DFT results

We ran SCAN on MgTaSc2 (Pmm2, No. 25) (at p = 8 GPa) (remark: doubtful: the average over energy may be far from the value at the Fermi level itself, and can even change the other way) and found that its electronic DOS in a window of about ±0.2 eV centered on the Fermi energy is 1.099 states/eV per atom. As measured, unstrained WN (phase not stated) has a density of 15940 kg/m³. We ran DFT (PBE) on WN (I4/mmm) (+2.4% biaxial strain in the (001) plane) and found that its a is 2.902 Å, its c lattice constant is 11.85 Å, its mass per unit volume is 13.18 g/cm³, its average nearest-neighbor distance ⟨dNN⟩ is 2.122 Å, its min. W–1NN distance is 2.122 Å and its longest center-to-vertex distance in the W coordination polyhedron is 2.122 Å. When In2As4N3Sb3 (P3m1, No. 156) is calculated with r²SCAN+rVV10, the mean atomic volume is 20.8 Å^3/atom. We ran DFT (PBE) on a sheet of ZrHf3S8 and found that its conduction band minimum below the vacuum level is 5.19 eV. Measurements on CdI2 (P3m1) find a volume of 35.47 Å³/atom (diffraction). We ran r²SCAN+D3(BJ) on CdI2 (P42/nmc, No. 137) (remark: doubtful) and found that its mean atomic volume is 41.2 Å^3/atom. We ran DFT (PBEsol) on BaFe2TiO6 (P4/mmm, No. 123) (in the BaFe2ZrO6 lattice) (remark: doubtful) and found that its electronic DOS in a window of about ±0.2 eV centered on the Fermi energy is 0.637 states/eV per atom, its spin polarization ratio near the Fermi energy is -73.35 % and its largest on-site spin moment is 2.477 Bohr magnetons. When ilmenite CdTiO3 (R-3) is calculated with DFT-LDA (remark: doubtful), the hole effective mass (harmonic mean over directions) is 1.642 m₀. When GaPbTe (R-3m, No. 166) is calculated with vdW-DF-cx, the electronic DOS in a window of about ±0.2 eV centered on the Fermi energy is 0.535 states/eV per atom. We ran DFT (PBEsol) on TiVN2 (Pmm2, No. 25) (under biaxial strain of +2% in the (010) plane) and found that its mean atomic volume is 9.3 Å^3/atom. We ran WC on ordered In0.625Ga0.375P0.375Sb0.625 (Pm, No. 6) (under biaxial strain of +2.4% in the (100) plane) and found that its calculated Eg is 0.00 eV. We ran DFT (PBE) on Ru4SiGe3 (R3) (remark: doubtful: the gap is so narrow that the bands may be crossed or inverted) and found that its calculated Eg is 0.13 eV. When Nb2Co2CuAg (Pmma, No. 51) (+1.5% shear deformation between [100] and [010]) is calculated with DFT (PBEsol), the average nearest-neighbor distance ⟨dNN⟩ is 2.486 Å, the min. Ag–1NN distance is 2.491 Å and the longest center-to-vertex distance in the Ag coordination polyhedron is 2.517 Å. When ordered Sn0.25Si0.75O2 (C2/m, No. 12) (under biaxial strain of +1% in the (100) plane) is calculated with SevenNet-0 (machine-learned potential), the strain-induced change in total energy is 2.699 meV atom⁻¹ and the ⟨σ∥⟩ (tension positive) is 4.781 GPa. When Ti3W2Al11 (P4mm) (-1.6% uniaxial strain along [110]) is calculated with EAM (force field), the strain-induced change in total energy is 1.358 meV atom⁻¹ and the uniaxial normal stress (compression negative) is -1.657 GPa. When Th2SbN2 (I4/mmm, No. 139) (under biaxial strain of -3% in the (001) plane) is calculated with r2SCAN meta-GGA (remark: without LO-TO splitting), the maximum zone-center phonon frequency (no LO-TO splitting) is 598 1/cm. We ran rVV10 on ordered Mg0.5Zn0.5SnO2 (P4mm, No. 99) and found that its formation energy per atom is -1.64 eV atom⁻¹.